First-principles data

crystal & symmetry & case & functional & remark & work function φ [eV] & observed \\
\hline
Al$_2$HfSc$_4$(10$\bar{1}$1) surface & R$\bar{3}$m & 4.1 Å thin film & r²SCAN & - & 3.4 & - \\
Co$_8$Mn(001) surface & I4/mmm & 5.2 Å thin film & r²SCAN & - & 4.3 & - \\
HfIrCuAl & F-43m & (110) surface, 6.6 Å film & r2SCAN+SOC & - & 4.2 & - \\
RuMoV(101) surface & P4/nmm & 11.5 Å thin film & HSE06 & - & 3.9 & - \\
PtHf$_2$Se$_3$Te$_3$ & - & neutral vacancy on the Hf sublattice (VHf) (next to 3 Se and 3 Te) in a sheet, 27 atoms per supercell & WC & doubtful & 5.5 & - \\
platinum ditelluride (PtTe$_2$) & P6$_3$mc & 2D sheet, 4L & HISS+SOC & doubtful & 4.4 & PtTe2 (1T, P-3m1): work function = 4.65 eV (single crystal, (001) face, ultraviolet photoelectron spectroscopy) \\
PdBaGe$_3$(100) surface & I4mm & 4.5 Å thin film & r2SCAN+SOC & - & 3.7 & - \\
In$_2$Ni$_6$C(111) surface & Fm$\bar{3}$m & 13.0 Å thin film & HSE06 & - & 4.8 & - \\
TiFe2Si & Fm-3m & (110) surface, 6.0 Å film & BEEF-vdW & doubtful & 4.6 & - \\
Zn$_2$ZrMg(110) surface & Fm$\bar{3}$m & 20.7 Å thin film & HSEsol & - & 4.4 & - \\
HfNi$_2$Ge$_2$(100) surface & P4/nmm & 5.6 Å thin film & HSE06 & - & 4.4 & - \\
BiAgMg & - & (110)-oriented film, ~12 Å thick, outermost Ag replaced by Hg & BEEF-vdW & - & 4.3 & - \\
Ga$_6$ZnCa$_2$(110) surface & C2/m & 20.1 Å thin film & r2SCAN+D3(BJ) & - & 3.3 & - \\
PtCoFe$_2$(100) surface & I$\bar{4}$m2 & 5.4 Å thin film & HISS & - & 4.3 & - \\
Ag$_5$Se(10$\bar{1}$0) surface & P$\bar{6}$2m & 4.4 Å thin film & GGA-PBEsol & doubtful & 4.4 & - \\
In$_4$AuNi$_2$ & - & (10$\bar{1}$1)-oriented film, approximately 7 Å thick, indexed in the ordered unit cell, with Sn on the outermost In sites & GGA-PBEsol & - & 4.2 & - \\
GaInYLa & - & (110)-oriented film, ~8 Å thick, outermost In replaced by Sn & HSE06 & - & 3.7 & - \\
IrTi$_3$(010) surface & Immm & 6.6 Å thin film & GGA-PBEsol & - & 4.5 & - \\
Ga$_2$ZnRuSc$_4$(10$\bar{1}$0) surface & R$\bar{3}$m & 5.3 Å thin film & r²SCAN & - & 3.5 & - \\
MnTaTe$_2$ & - & neutral vacancy on the Te sublattice (VTe) (4-fold site) in a sheet, 32 atoms per supercell & GGA-PBEsol & - & 4.3 & - \\
Ir$_2$USi$_2$(100) surface & P4/nmm & 6.1 Å thin film & GGA-PBEsol & not the ground state & 4.3 & - \\
indium monosulfide (InS) & - & Sn-on-In substitution (SnIn) in a sheet, site fraction 1/18 & PBEsol+D3(BJ) & - & 4.4 & - \\
Rb4PtAs2 & R-3m & (11-20) surface, 11.6 Å film & r²SCAN & - & 2.1 & - \\
Au$_3$Pd$_2$La$_2$(001) surface & C2/m & 13.4 Å thin film & HSE06 & - & 4.3 & - \\